Calculated properties

At the r²SCAN level, Ba4Au4AsPBi2 [P-6m2] shows a mean atomic volume of 30.0 Å3/atom. At the GGA-PBEsol level, PtCo₅ [P6̄2m, No. 189] shows a C11 of 401.4 GPa, a C12 of 196.1 GPa, a C13 of 146.8 GPa, a C33 of 454.1 GPa, a C44 of 108.6 GPa and a Poisson's ratio (Voigt–Reuss–Hill average) of 0.301. At the GGA-PBEsol level, La₅Pb₂O₁₂ [C2/m, No. 12] shows a ΔE_f of -2.56 eV per atom. At the GGA-PBEsol level, Cu₂Mo₂O₇ [P1̄, No. 2] shows a theoretical minimum direct band gap of 0.634 eV. At the PBE0-1/3 level, SrBiFeNbO₆ [R3, No. 146] (-1.5% (0001) biaxial strain) shows a theoretical band gap of 3.78 eV. According to HSE12s, epsilon-indium monoselenide (+1.2% [112̄0] uniaxial strain) has a theoretical band gap of 1.17 eV. When unstrained InSe (P-6m2) is measured, the band gap is 1.31 eV (4 K, near-band-edge photoluminescence peak). At the r²SCAN level, Ga7N3Sb2As2 [P1] shows a median photon energy hν for optical transitions of 3.754 eV. At the OFR2 level, zirconium germanate [I4̄m2, No. 119] shows an effective mass of electrons of 0.58 mₑ. According to HSE, Hg₂GeSiAs₄ [I4̄2m, No. 121] (using the Hg₂SnSiAs₄ cell parameters) has a D(E) averaged from about 0.2 eV below to about 0.2 eV above E_F of 0.081 states/eV per atom. According to r²SCAN, Ag₂NiAl₄ [R3̄m, No. 166] has a C33 of 202.2 GPa, a C44 of 37.20 GPa, a Poisson's ratio (Voigt–Reuss–Hill average) of 0.350, a longitudinal sound velocity v_l (polycrystalline) of 5.373 km s⁻¹, a polycrystalline shear wave velocity of 2.584 km s⁻¹ and an elastic-constant Debye temperature T_D of 344.6 K. According to MVS, Rh2VAl [Fm-3m] has a magnetic moment of 0.46 μB/atom. According to WC, Ba₃SrFe₂O₉ [P3̄m1, No. 164] (remark: doubtful) has a m_h* (harmonic average over directions) of 1.944 mₑ. According to r²SCAN, Sc₅Rh₄Cu [P4/mmm, No. 123] has a lattice parameter along the a axis of 3.201 Å, a c lattice constant of 16.35 Å, a ρ_calc of 6.941 g cm⁻³, an average nearest-neighbor distance of 2.788 Å, a minimum first-shell distance around Sc of 2.785 Å and a longest Sc bond length in the first coordination shell of 2.810 Å. According to HSE, Ag₂CuPO₄ [P1, No. 1] has a theoretical band gap of 1.67 eV. According to TASK, WPt₃ [Pm3̄n, No. 223] has a D(E) averaged from about 0.2 eV below to about 0.2 eV above E_F of 0.297 states/eV per atom. According to rMS-RPBEl, V₂WSi₆ [C222, No. 21] (uniaxial ε_[001] = +2%, ε_⊥ = 0) has a theoretical band gap of 0.00 eV.